Task: estimate the PET-OMAD-S (machine-learned potential) result for Ag11CuSn4 (Fmm2) (-3% biaxial strain in the (010) plane).
Answer: V/N 17.5 Å^3/atom

Task: estimate the Tersoff (force field) result for SiGe (Pmma) (uniaxial strain ε = +3.6% along [001]).
Answer: V/N 21.6 Å^3/atom

Task: estimate the DFT-PBEsol result for MnAu (Pm-3m) (remark: not the ground state).
Answer: V/N 15.9 Å^3/atom

Q: What does DFT (LDA) give for CoPt7Ni6 (C2/m) (uniaxial strain ε = +0.5% along [001])?
A: The V/N is 12.6 Å^3/atom.

Task: estimate the DFT-PBE result for LuOs3B2 (P6/mmm) ((10-10)-plane biaxial strain: +1.6%).
Answer: V/N 13.5 Å^3/atom
As measured, unstrained LuOs3B2 (P6/mmm) has a volume of 13.16 Å³/atom (diffraction).

Q: What does rigid-ion Morse (force field) give for ZrSiO4 (P2)?
A: The V/N is 17.0 Å^3/atom.
Experimentally, ZrSiO4 (I41/amd) has a volume of 10.93 Å³/atom (diffraction).

Task: estimate the DFT-PBE result for Hg2CuSn (Fm-3m).
Answer: V/N 22.3 Å^3/atom

Task: estimate the PET-MAD-S 1.6 (machine-learned potential) result for Al3PAsSb (P3m1) (pressure: 6 GPa).
Answer: V/N 22.3 Å^3/atom

Task: estimate the PET-MAD-S 1.6 (machine-learned potential) result for GeSiCSn (Pmm2) (pressure: 4 GPa).
Answer: V/N 17.4 Å^3/atom

Task: estimate the DFT-PBEsol result for PbTiO3 (R3m).
Answer: V/N 12.3 Å^3/atom
In experiments on PbTiO3 (P4mm), the volume is 12.62 Å³/atom (298 K, diffraction).

Q: What does PET-OMat-S (machine-learned potential) give for SiC (Cm)?
A: The V/N is 10.9 Å^3/atom.
Experimentally, SiC (R3m) has a volume of 10.36 Å³/atom (diffraction).

Task: estimate the DFT-PBEsol result for CdSnP2 (R3m) (uniaxial strain ε = -0.75% along [0001]).
Answer: V/N 25.2 Å^3/atom

Task: estimate the PET-OMat-S (machine-learned potential) result for Fe3PtNi2 (C2/m) ((001)-plane biaxial strain: +2%).
Answer: V/N 12.4 Å^3/atom

Q: What does DFT-PBE give for CuPt-ordered InGaSb2 (R3m) ((0001)-plane biaxial strain: -0.8%)?
A: The V/N is 32.6 Å^3/atom.

Task: estimate the MACE-MPA-0 (machine-learned potential) result for ScBa2NbO6 (P4/mmm) ((001)-plane biaxial strain: +1.6%).
Answer: V/N 14.9 Å^3/atom

Q: What does DFT-PBEsol give for LaYAu2Bi4 (P4mm) (+1% uniaxial strain along [100])?
A: The V/N is 26.2 Å^3/atom.

Task: estimate the DFT-PBEsol result for Y3CF5 (P-62m).
Answer: V/N 14.2 Å^3/atom

Q: What does PBE+U give for Tb3Bi3V2O14 (R-3m)?
A: The V/N is 13.8 Å^3/atom.

Task: estimate the DFT-PBEsol result for CuMnSb (I-4m2) (uniaxial strain ε = +2% along [001]).
Answer: V/N 17.9 Å^3/atom

Q: What does vdW-DF-cx give for Pb2Mo3C3Sn2 (P3m1)?
A: The V/N is 19.3 Å^3/atom.

Task: estimate the DFT-PBEsol result for ZrTiO4 (I-4m2) (uniaxial strain ε = +0.5% along [110]).
Answer: V/N 12.8 Å^3/atom

Task: estimate the WC result for MnFeCo2 (P4mm) (+1% uniaxial strain along [100]) (remark: doubtful).
Answer: V/N 10.5 Å^3/atom

Task: estimate the SevenNet-0 (machine-learned potential) result for BaTiO3 (Amm2).
Answer: V/N 13.6 Å^3/atom
Experiment gives it a volume of 12.87 Å³/atom (diffraction).

Q: What does DFT (r2SCAN) give for Ti3Co3Ge2Si (P-6)?
A: The V/N is 13.2 Å^3/atom.